Simulation summary

When ordered Hg0.5Cd0.5Se [P-4m2] is calculated with r2SCAN+rVV10, the formation energy is -0.5 eV/atom.
We ran r2SCAN+rVV10 on CdGaPS [R3m] and found that its shear modulus is 34 GPa and its Young's modulus is 88 GPa.
We ran r2SCAN meta-GGA on rhombohedral BiFeO3 [R3c] and found that its shear modulus is 37 GPa and its Young's modulus is 99 GPa.
We ran r2SCAN meta-GGA on Gd3GaO6 [Cmc21] and found that its mean linear thermal expansion at 300 K in the full quasi-harmonic approximation by r2SCAN is 8.9 10⁻⁶/K and its share of the positive part of the expansion at 300 K that modes with a negative Grüneisen parameter cancel, by r2SCAN is 0.00 %. As measured, Gd3GaO6 (Cmc21) has a linear thermal expansion coefficient of 9.76 10⁻⁶/K (polycrystal, 298 to 1273 K, high-temperature X-ray diffraction).
We ran r2SCAN meta-GGA on TaMn2B4 [Immm] and found that its formation energy is -0.6 eV/atom.
We ran r2SCAN meta-GGA on BiNiO(AsO4) [P-1] and found that its bulk modulus is 78 GPa.
When TeS2 [R-3m] is calculated with r2SCAN+rVV10, the density is 4.25 g/cm³, the energy above competing phases is 89 meV/atom and the cohesive energy is 2.80 eV/atom.
We ran r2SCAN, with PBEsol+U's ε∞ on MgMnTe2 [P-4m2] and found that its largest coupling of a longitudinal thickness vibration is 0.2 %, its largest longitudinal piezoelectric voltage coefficient is 33.5 mV m/N, its largest harvesting figure e31,f²/ε is 0.1 GPa and its largest coupling of a shear thickness vibration is 0.6 %.